Compound; Symmetry; Case; measured; Method; Remark; Result
GaB2N2P; P3m1; -; -; HSE06+D3(BJ); -; formation enthalpy -0.21 eV/atom
LiBrF6; R-3m, #166; -; -; DFT (PBEsol); doubtful: two programs disagree under PBEsol; hole effective mass (harmonic mean over directions) 1.656 m0
K2Mg2PBi; P4mm; -; -; r2SCAN meta-GGA; -; volume per atom 29.1 Å^3/atom
Pd5Ni; Cmmm, #65; -; -; PET-OMat-S (machine-learned potential); -; volume per atom 14.6 Å^3/atom
NbAu3SeTe3; R3m, #160; -; -; DFT (PBEsol); -; volume per atom 28.9 Å^3/atom
NiPtSe4; P2/m, #10; -; -; OFR2; doubtful: it includes the strain energy of another functional's geometry; formation enthalpy -0.38 eV/atom
ordered Ga0.5Al0.5Sb; I-42d, #122; -; -; PET-OMAD-S (machine-learned potential); -; "isotropic aggregate VS 2.395 km s⁻¹; θD from elastic constants 258.3 K"
Sn2Zn; C2/m, #12; -; -; HISS; doubtful: the k-mesh, or the interpolation on it, may be too coarse; "electronic density of states near the Fermi level (within about 0.2 eV) 0.351 states/eV per atom; mean carrier speed at the Fermi energy 14.42 10⁵ m/s"
InCoSi; P2_1/m, #11; +3% biaxial strain in (010), no Poisson relaxation; -; r2SCAN meta-GGA; -; minimum optical phonon frequency ω_min at the Γ point (imaginary modes negative) 96.82 cm-1
AlPd2Ta; P4/mmm, #123; -; -; DFT-LDA; -; minimum optical phonon frequency ω_min at the Γ point (imaginary modes negative) 118.1 cm-1
HfZr3F8; R3m; -; -; SevenNet-0+D3(BJ) (machine-learned potential); -; "elastic constant C44 24.90 GPa; Hill-averaged Poisson ratio 0.340"
epsilon-InNi; P6/mmm, #191; -; -; HSE06 hybrid DFT; without LO-TO splitting; top zone-centre optical mode 241 cm-1
Li3IrO4; Cmmm; -; -; DFT (PBEsol); not the ground state; minimum optical phonon frequency ω_min at the Γ point (imaginary modes negative) 43.20 cm-1
TaLi3Te4; P-43m, #215; -; -; DFT (PBEsol); -; volume per atom 34.7 Å^3/atom
LaZrPd2Sb2; P-3m1; -; -; SevenNet-0 (machine-learned potential); -; formation enthalpy -0.98 eV/atom
CuMoVTa; F-43m, #216; -; -; r2SCAN meta-GGA; -; magnetic moment per atom 0.26 μB/atom
BiCsSTe; R3m, #160; -; -; PBEsol0+SOC; -; volume per atom 34.2 Å^3/atom
cubic perovskite strontium ferrate(IV); -; (110) plane strained biaxially by +3%; unstrained SrFeO3 (perovskite, Pm-3m): density 5.488 g/cm³ (from unit-cell volume); r2SCAN meta-GGA; -; "density ρ 5.436 g/cm³; average nearest-neighbor distance 2.083 Å; smallest first-neighbour distance of oxygen 1.927 Å; maximum first-shell bond length around oxygen 1.971 Å; strain along the (110) plane normal -1.683 %"
pyrite-type cobalt phosphosulphide; -; -; -; r2SCAN+rVV10; -; volume per atom 13.0 Å^3/atom
lanthanum diselenide; Immm, #71; (010) plane strained biaxially by +2.25%; -; MACE-MPA-0 (machine-learned potential); -; volume per atom 30.6 Å^3/atom
Pt2ZnMgO6; R3, #146; -; -; HSE06 hybrid DFT; -; "maximum phonon frequency at Γ (simulation cell) 691.3 cm-1; mixing enthalpy with respect to R3c MgPtO3 and R3c ZnPtO3 1.732 meV atom⁻¹"
AlNiCrTi; F-43m, #216; -; -; DFT (PBEsol); without LO-TO splitting; top zone-centre optical mode 334 cm-1
AuZrBr6; P-1, #2; -; -; rVV10; -; minimum optical phonon frequency ω_min at the Γ point (imaginary modes negative) 35.33 cm-1
L10 PtV; -; (100) plane strained biaxially by +3%; unstrained PtV (P4/mmm): volume 14.08 Å³/atom (diffraction); r2SCAN meta-GGA; -; volume per atom 14.7 Å^3/atom
KNa2SbS2Se2; Fmm2; -; -; r2SCAN meta-GGA; -; electron effective mass m* 0.94 m0
Mn2V3TaTi4; Amm2, #38; -; -; MACE-MPA-0 (machine-learned potential); -; θD from elastic constants 316.9 K
C3IN; P2_1/m, #11; under an applied pressure of 3 GPa; -; r2SCAN+D3(BJ); -; volume per atom 17.4 Å^3/atom
Ag2B; P-3m1; -; -; PET-OMat-S (machine-learned potential); -; minimum optical phonon frequency ω_min at the Γ point (imaginary modes negative) 35.66 cm-1
ordered CGe0.5Si3.5; Imm2, #44; -; -; rev-vdW-DF2; -; computed band gap 0.00 eV
Ca2ZnTe3; P-3m1; -; -; PET-MAD-S 1.6 (machine-learned potential); -; formation enthalpy -1.32 eV/atom
RuSF; P3m1, #156; -; -; DFT-LDA; -; formation enthalpy -1.12 eV/atom
TlAgCs2Cl6; Fm-3m, #225; -; -; r2SCAN+SOC; -; formation enthalpy -1.48 eV/atom